Computed values

KB4CN3 in Cmcm / DFT-r2SCAN / cell volume per atom: 13.5 Å^3/atom
Mg5Rh4Hg2 in P4/mmm / DFT-r2SCAN / cell volume per atom: 16.5 Å^3/atom
Lu2Si2O7 (lutetium disilicate) in P21/c / DFT-r2SCAN / cell volume per atom: 12.4 Å^3/atom; vs measured: Lu2Si2O7 (C2/m): volume = 12.51 Å³/atom (293 K, diffraction)
Ag4Be8Si3O16 in P-3m1 / DFT-HSE06 / cell volume per atom: 8.8 Å^3/atom
KZr2N3 in I4/mmm / DFT-PBEsol / cell volume per atom: 15.5 Å^3/atom
Sc2Ni in Fd-3m / DFT-r2SCAN / cell volume per atom: 18.3 Å^3/atom
Tl9BiTe6 in I4/m, spin-unpolarized / DFT-r2SCAN / cell volume per atom: 33.8 Å^3/atom
SrBiO2Cl in I4mm / r2SCAN+rVV10 / cell volume per atom: 19.5 Å^3/atom